When MoReTc2 (space group P42/mmc) is calculated with DFT (r2SCAN), the G is 102 GPa and the modulus of elasticity in tension is 277 GPa.
When Li$_4$Ag$_2$Te$_3$ (lithium silver telluride) (space group No. 164) is calculated with r²SCAN+D4, the G is 13.5 GPa and the modulus of elasticity in tension is 35.7 GPa.
When AcInBiSb (space group P21/m) is calculated with DFT (r2SCAN), the G is 26 GPa and the modulus of elasticity in tension is 67 GPa.
When Na$_4$Li$_8$Sn$_3$Sb (sodium lithium tin antimonide) (space group No. 160) is calculated with DFT (r2SCAN), the G is 19 GPa and the modulus of elasticity in tension is 46 GPa.
We ran r²SCAN+rVV10 on perovskite BaZrS$_3$ (space group No. 62) and found that its G is 36 GPa and its modulus of elasticity in tension is 95 GPa. In experiments on it, the Young's modulus is 84.2 GPa (single crystal, nanoindentation).
When KIrO$_2$ (potassium iridium oxide) (space group No. 166) is calculated with DFT (r2SCAN), the G is 80 GPa and the modulus of elasticity in tension is 201 GPa.
We ran DFT (r2SCAN) on KInSb$_3$P (space group No. 62) and found that its G is 14 GPa and its modulus of elasticity in tension is 36 GPa.
We ran r²SCAN+rVV10 on CaSnTe2 (space group P4/nmm) and found that its G is 27 GPa and its modulus of elasticity in tension is 68 GPa.
When pyrite-type SnN$_2$ is calculated with DFT (r2SCAN), the G is 158 GPa and the modulus of elasticity in tension is 379 GPa.
When MnV$_5$Cl$_{12}$ (manganese vanadium chloride) (space group No. 12) is calculated with r²SCAN+U+rVV10, the G is 14 GPa and the modulus of elasticity in tension is 36 GPa.
We ran r²SCAN+U on O3-NaCoO$_2$ (space group No. 166) and found that its G is 107 GPa and its modulus of elasticity in tension is 262 GPa.
We ran DFT (r2SCAN) on K3LiGeO4 (space group Pbca) and found that its G is 18 GPa and its modulus of elasticity in tension is 47 GPa.
When Cs$_3$VTe$_4$ (cesium vanadium telluride) (space group No. 62) is calculated with r²SCAN+rVV10, the G is 5 GPa and the modulus of elasticity in tension is 14 GPa.
We ran r²SCAN+rVV10 on calcite-type InBO3 (space group R-3c) and found that its G is 78 GPa and its modulus of elasticity in tension is 205 GPa.
We ran r²SCAN+U on Rh$_{11}$VO$_{18}$ (rhodium vanadium oxide) (space group No. 143) and found that its G is 108 GPa and its modulus of elasticity in tension is 283 GPa.
We ran DFT (r2SCAN) on Sr$_2$Fe$_2$O$_5$ (strontium iron oxide) (space group No. 55) and found that its G is 59 GPa and its modulus of elasticity in tension is 154 GPa.